1. Cd4S5Sn [I4/mmm, tetragonal], external pressure of 1 GPa: PBEsol average DOS within approximately ±0.2 eV of the Fermi level 0.131 states/eV per atom
2. Tl3InP2Sb2 [C2]: r2SCAN+rVV10+SOC volume per atom 30.8 Å³/atom
3. BeSe3Zn2 [Imm2, orthorhombic]: PBEsol frequency of the lowest Γ-point optical mode (negative values denote imaginary frequencies) 68.52 cm^-1, orientationally averaged electronic relative permittivity εr,∞ 6.900, orientationally averaged refractive index in the long-wavelength limit 2.627 [observed: BeSe3Zn2 (alloy, F-43m): refractive index = 2.4187 (ellipsometry in the visible)]
4. Hg3MgS4 [P-4m2, tetragonal]: r²SCAN frequency of the lowest Γ-point optical mode (negative values denote imaginary frequencies) 18.97 cm^-1
5. Au4BaPt [Cmmm, orthorhombic]: r²SCAN volume per atom 21.5 Å³/atom
6. MgCuPdAu [Pmmm]: PBEsol volume per atom 14.7 Å³/atom
7. Hg2SeTe3Zn2 [P3m1, trigonal], under biaxial strain of -2.4% in the (10-10) plane: LDA (remark: without LO-TO splitting) highest phonon wavenumber at q = 0 (without LO–TO splitting) 205 cm^-1
8. MnPd5 [Cmmm]: r²SCAN frequency of the lowest Γ-point optical mode (negative values denote imaginary frequencies) 119.5 cm^-1
9. ZnPd2Cu [Fm-3m]: r²SCAN average DOS within approximately ±0.2 eV of the Fermi level 0.162 states/eV per atom, average Fermi velocity 10.16 10⁵ m/s
10. B33 HfPt [Cmcm]: PBEsol transverse acoustic velocity vT in polycrystalline form 1.899 km s⁻¹, Debye temperature (elastic) 241.9 K
11. Al3AuRh2Zr3 [P-62m, hexagonal]: PET-MAD-S 1.6 (machine-learned potential) frequency of the lowest Γ-point optical mode (negative values denote imaginary frequencies) 96.03 cm^-1
12. Al4PAsSb2 [Pmm2]: HSE06 computed Eg (direct) 1.626 eV